DFT results

crystal  space group  system  experiment  functional  result
rhombohedral KNbO3  R3m  -  -  PBEsol  shear modulus (Hill average) 37.10 GPa; Young's modulus (Hill average) 101.5 GPa; elastic constant C11 229.2 GPa; elastic constant C12 94.56 GPa; elastic constant C13 68.61 GPa
rhombohedral CuFe2CrTi4  R3m  -  -  SevenNet-0 (machine-learned potential)  shear modulus (Hill average) 14.56 GPa; Young's modulus (Hill average) 42.36 GPa; elastic constant C11 203.1 GPa; elastic constant C12 154.6 GPa; elastic constant C13 149.2 GPa; elastic constant C33 148.8 GPa
trigonal Hf2ThO6  P-31m  -  -  PBEsol  shear modulus (Hill average) 71.12 GPa; Young's modulus (Hill average) 187.7 GPa; highest zone-centre vibration of the computed cell 698.2 cm⁻¹; Poisson's ratio (Hill average) 0.319; longitudinal speed of sound in a polycrystal 5.433 km/s; transverse speed of sound in a polycrystal 2.799 km/s
orthorhombic NbScGe2  Amm2  -  -  PET-OMat-S (machine-learned potential)  shear modulus (Hill average) 35.91 GPa; Young's modulus (Hill average) 97.06 GPa; Poisson's ratio (Hill average) 0.351; longitudinal speed of sound in a polycrystal 4.928 km/s; transverse speed of sound in a polycrystal 2.359 km/s; elastic Debye temperature 300.2 K
hexagonal WO3  P6/mmm  -  -  r²SCAN  shear modulus (Hill average) 122.9 GPa; Young's modulus (Hill average) 304.4 GPa; energy relative to the P4/ncc structure 42.08 meV/atom; Poisson's ratio (Hill average) 0.239; longitudinal speed of sound in a polycrystal 7.452 km/s
orthorhombic ZrS2  Pca21  -  -  PET-OMAD-S (machine-learned potential)  shear modulus (Hill average) 40.05 GPa; Young's modulus (Hill average) 104.9 GPa; energy relative to the Fm-3m structure -161.6 meV/atom; Poisson's ratio (Hill average) 0.310; longitudinal speed of sound in a polycrystal 5.735 km/s; transverse speed of sound in a polycrystal 3.011 km/s
tetragonal FeSi2  P4/mmm  -  FeSi2 (Cmce): Young's modulus 205 GPa  PET-OMat-S (machine-learned potential)  shear modulus (Hill average) 112.3 GPa; Young's modulus (Hill average) 277.1 GPa; elastic constant C11 318.4 GPa; elastic constant C12 79.00 GPa; elastic constant C13 83.40 GPa; elastic constant C33 451.0 GPa
cubic GeTiO3  Pm-3m  -  -  SevenNet-0 (machine-learned potential)  shear modulus (Hill average) 89.03 GPa; Young's modulus (Hill average) 233.6 GPa; elastic constant C11 360.4 GPa; elastic constant C12 130.7 GPa; elastic constant C44 75.03 GPa; Poisson's ratio (Hill average) 0.312
trigonal NiCoRuGe6  P3m1  -  -  MACE-MPA-0 (machine-learned potential)  shear modulus (Hill average) 30.90 GPa; Young's modulus (Hill average) 85.46 GPa; elastic constant C11 155.3 GPa; elastic constant C12 98.46 GPa; elastic constant C13 103.8 GPa; elastic constant C33 172.0 GPa
2H-WSSe  -  -  -  GFN1-xTB (tight binding)  shear modulus (Hill average) 39.60 GPa; Young's modulus (Hill average) 97.41 GPa; elastic constant C11 195.0 GPa; elastic constant C12 28.94 GPa; elastic constant C13 12.07 GPa
tetragonal Tl2BrCl  P4/mmm  -  -  PET-MAD-S 1.6 (machine-learned potential)  shear modulus (Hill average) 8.83 GPa; Young's modulus (Hill average) 23.39 GPa; elastic constant C11 33.54 GPa; elastic constant C12 19.99 GPa; elastic constant C13 13.27 GPa; elastic constant C33 40.52 GPa
PbFe2SnO6  Fm-3m  -  -  PET-OMat-S (machine-learned potential)  shear modulus (Hill average) 65.52 GPa; Young's modulus (Hill average) 169.8 GPa; elastic constant C11 199.6 GPa; elastic constant C12 107.8 GPa; elastic constant C44 83.17 GPa; Poisson's ratio (Hill average) 0.295
cubic TiSrO3  -  -  shear modulus 112.8 GPa (pulse-echo ultrasonics at ambient conditions), Young's modulus 285 GPa, C11 318.1 GPa (cubic, single crystal), C12 102.5 GPa (single crystal, 293 K, ultrasonic), C44 127 GPa (cubic)  BLYP  shear modulus (Hill average) 107.8 GPa; Young's modulus (Hill average) 265.7 GPa; elastic constant C11 305.0 GPa; elastic constant C12 95.94 GPa; elastic constant C44 110.0 GPa
Co3NiCu3Hg  P-6m2  -  -  PET-OMat-S (machine-learned potential)  shear modulus (Hill average) 51.90 GPa; Young's modulus (Hill average) 139.5 GPa; elastic constant C11 226.0 GPa; elastic constant C12 117.9 GPa; elastic constant C13 101.4 GPa; elastic constant C33 248.9 GPa
Ag2CuSn  P3m1  -  -  PET-OMat-S (machine-learned potential)  shear modulus (Hill average) 9.59 GPa; Young's modulus (Hill average) 27.59 GPa; elastic constant C11 84.14 GPa; elastic constant C12 74.31 GPa; elastic constant C13 61.07 GPa; elastic constant C33 122.5 GPa
orthorhombic ZnMgO2  Pmn21  -  -  rigid-ion Morse (force field)  shear modulus (Hill average) 34.21 GPa; Young's modulus (Hill average) 94.57 GPa
AlGa3SbP3  R3m  -  -  GFN1-xTB (tight binding)  shear modulus (Hill average) 31.32 GPa; Young's modulus (Hill average) 81.44 GPa; elastic constant C11 114.2 GPa; elastic constant C12 46.70 GPa; elastic constant C13 42.49 GPa; elastic constant C33 118.9 GPa
orthorhombic AlGa3As3Sb  Pmm2  -  -  GFN1-xTB (tight binding)  shear modulus (Hill average) 22.55 GPa; Young's modulus (Hill average) 60.00 GPa; Poisson's ratio (Hill average) 0.330; Vickers hardness (empirical estimate) 3.405 GPa; longitudinal speed of sound in a polycrystal 4.258 km/s; transverse speed of sound in a polycrystal 2.143 km/s
trigonal Zn3SSeTe  P3m1  -  -  PET-MAD-S 1.6 (machine-learned potential)  shear modulus (Hill average) 29.41 GPa; Young's modulus (Hill average) 75.64 GPa; elastic constant C11 103.5 GPa; elastic constant C12 38.15 GPa; elastic constant C13 33.17 GPa; elastic constant C33 114.0 GPa
rutile GeO2  P42/mnm  -  shear modulus 150.8 GPa (rutile structure, 298 K, isotropic average), Young's modulus 378 GPa (tetragonal, isotropic average), C11 337.2 GPa (rutile structure, 298 K), C12 188.2 GPa (rutile structure, 298 K), C13 187.4 GPa (single crystal, ultrasonics)  PBE  shear modulus (Hill average) 122.3 GPa; Young's modulus (Hill average) 305.2 GPa; elastic constant C11 257.5 GPa; elastic constant C12 141.9 GPa; elastic constant C13 150.1 GPa
wurtzite GaAs  P63mc  in the AlAs lattice  unstrained GaAs (F-43m): shear modulus 48.7 GPa, Young's modulus 119 GPa (single crystal)  GFN1-xTB (tight binding)  shear modulus (Hill average) 32.24 GPa; Young's modulus (Hill average) 87.00 GPa; elastic constant C11 143.6 GPa; elastic constant C12 79.45 GPa; elastic constant C13 61.55 GPa; elastic constant C33 173.6 GPa
orthorhombic Ni2Zr2GeSi  Pmn21  -  -  MACE-MPA-0 (machine-learned potential)  shear modulus (Hill average) 80.37 GPa; Young's modulus (Hill average) 205.5 GPa; Poisson's ratio (Hill average) 0.278; longitudinal speed of sound in a polycrystal 6.054 km/s; transverse speed of sound in a polycrystal 3.356 km/s; elastic Debye temperature 446.1 K
beta-Ag2Te  P21/c  -  Debye temperature 150 K (α, monoclinic, 80 K)  PBEsol  shear modulus (Hill average) 18.23 GPa; Young's modulus (Hill average) 50.37 GPa; Poisson's ratio (Hill average) 0.381; longitudinal speed of sound in a polycrystal 3.304 km/s; transverse speed of sound in a polycrystal 1.447 km/s; elastic Debye temperature 174.1 K
tetragonal MgSr4Li  I422  -  -  MACE-MPA-0 (machine-learned potential)  shear modulus (Hill average) 8.47 GPa; Young's modulus (Hill average) 21.46 GPa; elastic constant C11 24.64 GPa; elastic constant C12 11.90 GPa; elastic constant C13 10.97 GPa; elastic constant C33 21.62 GPa